At the optB88-vdW level, Al2CuIr [P6_3mc, hexagonal] (uniaxial [1-100] strain of +2.4%) shows a near-Fermi-level density of states (DOS, window half-width ≈ 0.2 eV) of 0.436 states/eV per atom, a strain-induced change in total energy of 4.525 meV/atom and a stress along the uniaxial loading direction (positive for tension) of 3.844 GPa.
At the r²SCAN level, SnZrBa2O6 [P4/mmm, tetragonal] (uniaxial [100] strain of +1%) shows an electron effective mass of 0.33 m_e.
According to r²SCAN, AlTh [Cmcm, orthorhombic] (uniaxial [100] strain of +3.6%) has an a of 4.650 angstrom, a b lattice parameter of 11.37 angstrom, a unit-cell parameter c of 4.130 angstrom, a ρ of 7.881 g/cc, an average nearest-neighbor distance ⟨dNN⟩ of 2.923 angstrom and a min. Th–1NN distance of 3.207 angstrom. When AlTh (Cmcm) is measured, a = 4.42 Å (on the paper's own axes). When unstrained AlTh (Cmcm) is measured, the density is 8.111 g/cm³ (X-ray density).
At the PBE0@PBE level, a 2D sheet of ordered Sn0.5Ge0.5S (remark: doubtful) shows an ionization potential (IP) of 5.02 eV.
At the TPSS level, 1T-VS2 [P-3m1] (on the lattice of PtS2) shows a magnetic moment per atom of 0.38 μB per atom.
According to GGA-PBEsol, ZnCdSeTe [P3m1, trigonal] (uniaxial [11-20] strain of +2.4%) has an atomic volume of 28.3 Å³/atom.
At the vdW-DF level, BN [P-6m2] (+4.5% biaxial strain in the (0001) plane, other dimensions held) (remark: doubtful) shows an electron effective mass of 1.19 m_e.
At the MACE-MPA-0 (machine-learned potential) level, Nb2WMo [Pmm2] (-1% biaxial strain in the (001) plane) shows a strain-induced change in total energy of 3.756 meV/atom and a mean in-plane stress σ∥ (positive = tensile) of -3.634 GPa.
At the PET-OMat-S (machine-learned potential) level, NiCoNb2 [Pmmm, orthorhombic] shows an atomic volume of 14.3 Å³/atom.
According to GGA-PBE, NiPd [P4/nmm, tetragonal] has a magnetic moment per atom of 0.46 μB per atom.
At the LDA (VWN) level, cobaltous chloride [P-3m1, trigonal] (lattice parameters set to CoBr2 values) shows a maximum atom-resolved spin moment of 2.503 μ_B. Experimentally, unstrained CoCl2 (rhombohedral, R-3m) has an ordered moment of 3.1 μB (for Co, neutron diffraction).
According to PBE+D3(BJ), TiSSe [P6_3mc, hexagonal] has a near-Fermi-level density of states (DOS, window half-width ≈ 0.2 eV) of 0.272 states/eV per atom.